Calculated properties

Formula & Space group & System & Theory & Remark & Result & experiment \\
\hline
TiB4O2N4 & P-1 & - & HSE06 & - & computed direct band gap 2.04 eV & - \\
W$_{7}$Sb$_{8}$Se$_{14}$ & No. 143 & - & r2SCAN+D4 & - & average volume per atom 27.1 Å^3/atom & - \\
LiAl5Sb4Te2 & C2 & (130) surface & r2SCAN+rVV10 & may be polar & surface energy γ 0.67 J/m² & - \\
Ti$_{3}$GaO$_{8}$ & No. 2 & - & r2SCAN+U & the magnetic order is undecided & maximum magnetic moment on an individual atom 0.64 μ_B; saturation magnetization 0.09 T; energy gain of the FM state over the most stable alternative spin configuration 0.0 meV per magnetic atom & - \\
In$_{2}$BaSiSe$_{6}$ & No. 97 & (100) slab, against: water & r2SCAN+rVV10 & - & ionization potential (semilocal DFT) 6.01 eV; semilocal electron affinity χ = E$_{vac}$ − E$_{C}$ 3.76 eV & - \\
SnYNa & No. 189 & - & r2SCAN & - & average volume per atom 27.3 Å^3/atom & - \\
Al$_{4}$GaSc$_{5}$ZnO$_{16}$ & No. 10 & - & r2SCAN & - & modulus of rigidity 92 GPa; Young's modulus of elasticity 239 GPa & - \\
Nb$_{3}$BiLa$_{12}$O$_{28}$ & No. 6 & - & an optimally tuned hybrid with spin-orbit coupling & - & computed band gap 4.41 eV & - \\
CoRb$_{2}$Te$_{3}$O$_{12}$ & No. 12 & - & r2SCAN+U & - & theoretical density 4.59 g/cm3; E$_{compound}$ − E$_{competing}$ phases -31 meV/atom & - \\
Cu2CdSiSe2S2 & C2 & - & r2SCAN+rVV10 & - & bulk modulus 78 GPa & - \\
SrRb$_{2}$B$_{3}$CN$_{2}$ & No. 5 & (001) slab & r2SCAN+rVV10 & perhaps lowered by a distortion & surface energy γ 0.22 J/m² & - \\
chalcopyrite LiGaTe2 & I-42d & - & HSE06 & - & computed direct band gap 2.64 eV; computed E$_{g}$^SOC 2.24 eV & band gap 2.31 eV (chalcopyrite), band gap 2.41 eV \\
Be$_{4}$TeSe$_{3}$ & No. 121 & - & r2SCAN+rVV10 & - & E$_{form}$ -0.80 eV atom⁻¹ & - \\
L21 AlVCo$_{2}$ & - & - & r2SCAN & - & theoretical density 6.96 g/cm3; E$_{compound}$ − E$_{competing}$ phases -82 meV/atom; cohesive energy E$_{c}$ 4.85 eV atom⁻¹; N(E$_{F}$) 0.28 per eV per atom & - \\
Al$_{5}$ZnIr$_{6}$ & No. 71 & (001) slab & r2SCAN & - & E$_{ads}$(H) from r2SCAN -0.69 eV; *OH adsorption energy ΔE from r2SCAN -0.44 eV; ΔE(H*) − ΔE(OH*) computed with r2SCAN -0.26 eV & - \\
WCuLiO$_{4}$ & No. 148 & - & r2SCAN+U & - & theoretical density 5.38 g/cm3; E$_{compound}$ − E$_{competing}$ phases 88 meV/atom & - \\